First-principles data

formula; symmetry; observed; method; remark; result
Ca2Pd2Au15; R-3m; -; r²SCAN; -; "unsigned quadrupole coupling constant (QCC) of Pd 52.9 MHz; highest pure quadrupole resonance frequency of palladium 15.9 MHz"
Sc2Zr3Zn3; Immm; -; r²SCAN; -; "volume-normalized absorption cross section of a small nanosphere in water (400–700 nm) 14 μm²/μm³; volume-normalized absorption cross section of a small nanosphere in water (700–1350 nm) 4.7 μm²/μm³"
ZrGeSeS3; Cmc21; -; r2SCAN+rVV10; -; "electron effective mass along [100] 0.32 m_0; conduction-band effective mass along b 1.4 m_0; conduction-band effective mass along c 2.6 m_0"
Y3Ru2Ga4; C2/m; -; r²SCAN; -; "unscreened Drude ħω_p 2.59 eV; smallest eigenvalue of the unscreened plasma frequency tensor 1.92 eV; lowest plasmon energy 14.59 eV; Q_LSP (−ε′/ε″) at 633 nm 0.15; solar absorptivity of the opaque material 44 %; daylight transmittance of a 10 nm film 27 %"
YFe2As2; I4/mmm; -; r²SCAN; -; net magnetization 0.00 μB per atom
Ca2ZnWN4; Pmn21; -; r2SCAN shifted to the HSE06 gap; -; "refractive index in the long-wavelength limit 2.31; ε∞ 5.34; index of refraction at 589 nm 2.41; long-wavelength refractive-index anisotropy 0.089; birefringence at a wavelength of 589 nm 0.121; Abbe number Vd 17"
Y5Rh2Pt2; Cmce; -; r²SCAN; -; E_f -1.00 eV per atom
SrAgSBr; R-3m; -; r2SCAN+rVV10; -; "average Bader charge of Ag 0.35 e; average Bader charge of Sr 1.54 e; average Bader charge of S -1.11 e; average Bader charge of Br -0.78 e"
Ba6SbP3; P21/m; -; HSE06; -; "calculated minimum direct band gap 1.09 eV; calculated band gap in the presence of spin-orbit coupling 1.05 eV; calculated Eg^dir (with SOC) 1.05 eV"
Hg3NpSe2Cl6; C2/m; -; r2SCAN+U; -; "energy above the ground-state hull 45 meV per atom; ρ 5.65 g cm⁻³"
Ca2ScNi9; R-3m; -; r²SCAN; -; E_f -0.18 eV per atom
Ba2Au6Ge; P-3m1; -; r²SCAN; -; "stiffness coefficient c11 81.2 GPa; stiffness coefficient c12 57.5 GPa; stiffness coefficient c13 60.3 GPa; stiffness coefficient c33 113 GPa; stiffness coefficient c44 23.4 GPa; stiffness coefficient c14 3.2 GPa"
LaMnC; P4/nmm; -; r2SCAN+rVV10; -; "5d-projected electron count per La site in the occupied bands 2.2; occupied La 5d band centre relative to EF -2.00 eV; 4f-projected electron count per La site in the occupied bands 0.2; occupied La 4f band centre relative to EF -1.83 eV; 3d-projected electron count per Mn site in the occupied bands 5.7; occupied Mn 3d band centre relative to EF -2.59 eV"
Ti2Ni2Rh; P4/mbm; -; r²SCAN; -; "unsigned quadrupole coupling constant (QCC) of Ni 28.3 MHz; highest pure quadrupole resonance frequency of nickel 14.6 MHz; electric field gradient Vzz at Rh 5.36 ×10²¹ V/m²; ηQ(Rh) 0.00"
ZrTa2Ru3; P4/mmm; -; r²SCAN; metallic, and in good metals electrons carry most of the heat; "bulk/shear modulus ratio 2.71; longitudinal elastic wave velocity (vl) 4.97 km s⁻¹; shear sound velocity 2.47 km s⁻¹; average speed of sound 2.78 km s⁻¹; Debye temperature 325 K; κ_min 0.86 W/(m·K)"
Eu2RuH6; Fm-3m; -; r²SCAN; -; "electric field gradient Vzz at Eu 0.00 ×10²¹ V/m²; electric field gradient Vzz at Ru 0.00 ×10²¹ V/m²; electric field gradient Vzz at H 0.80 ×10²¹ V/m²; ηQ(H) 0.00; unsigned quadrupole coupling constant (QCC) of H 0.056 MHz; highest pure quadrupole resonance frequency of hydrogen 0.042 MHz"
Na2Np2O7; P21/c; -; r2SCAN+U; -; "mean Bader basin volume V_Bader of Na 9.0 Å3; mean Bader basin volume V_Bader of Np 14.4 Å3; mean Bader basin volume V_Bader of O 15.9 Å3"
PaPu6O12; R-3; -; r2SCAN+U; -; "net magnetization 1.15 T; spin polarization at the Fermi level 100 %"
KNaZrCl6; P-31c; -; r2SCAN+rVV10; -; "electric field gradient Vzz at Cl 5.91 ×10²¹ V/m²; ηQ(Cl) 0.20; unsigned quadrupole coupling constant (QCC) of Cl 11.7 MHz; highest pure quadrupole resonance frequency of chlorine 5.88 MHz"
RhPtCu2; R-3m; -; r²SCAN; -; E_f -0.05 eV per atom
C15H10Cl4N2O5; P-1; -; r2SCAN+rVV10; -; E_f -0.36 eV per atom
CsCu2F7; C2/c; -; r²SCAN; -; "electric field gradient Vzz at Cs -2.83 ×10²¹ V/m²; ηQ(Cs) 0.20; unsigned quadrupole coupling constant (QCC) of Cs 0.235 MHz; highest pure quadrupole resonance frequency of cesium 0.050 MHz; electric field gradient Vzz at Cu -25.8 ×10²¹ V/m²; ηQ(Cu) 0.03"
Cs2NaBP2; C2/m; -; HSE06; -; calculated band gap 2.43 eV
Ca4PrO(BO3)3 (praseodymium calcium oxyborate); Cm; -; r²SCAN; 4f levels left out; "energy above the ground-state hull 0.0 meV per atom; ρ 3.55 g cm⁻³"
Ru2ZrAl; P4/mmm; -; r²SCAN; -; mean atomic volume 15.3 Å³ per atom
CaCO3-IIIb; P-1; "CaCO3 (R-3c): electronic permittivity = 2.17 (along c, infrared reflectance); CaCO3 (calcite): refractive index = 1.658 (at 589 nm, one index of a birefringent crystal); CaCO3 (calcite, R-3c): size of the birefringence = 0.172 (at 589 nm)"; r2SCAN shifted to the HSE06 gap; -; "refractive index in the long-wavelength limit 1.64; ε∞ 2.71; index of refraction at 589 nm 1.66; long-wavelength refractive-index anisotropy 0.178; birefringence at a wavelength of 589 nm 0.186; Abbe number Vd 66"
Sr2RhAl3; P63/mmc; -; r²SCAN; -; "volume-normalized absorption cross section of a small nanosphere in water (400–700 nm) 18 μm²/μm³; volume-normalized absorption cross section of a small nanosphere in water (700–1350 nm) 7.0 μm²/μm³"
Sm2SiO4Te; Pbcm; -; r2SCAN shifted to the HSE06 gap; -; "index of refraction for a-polarized light (589 nm) 2.50; index of refraction along b at a wavelength of 589 nm 2.54; RI at 589 nm (along c) 2.45"
Rb2CoRh2S4; Fmmm; -; r²SCAN; -; net magnetization 0.33 μB per atom
VSe (vanadium monoselenide); P63/mmc; -; r²SCAN; -; bulk modulus B 84 GPa
UPuFeIr; F-43m; -; r²SCAN; -; "L* (CIELAB colour) 86; CIE 1976 a* coordinate -1; CIELAB b* 7; CIE 1976 a,b chroma 7"
Rb3Tl2PuO6; C2/m; -; r²SCAN; -; calculated band gap 2.01 eV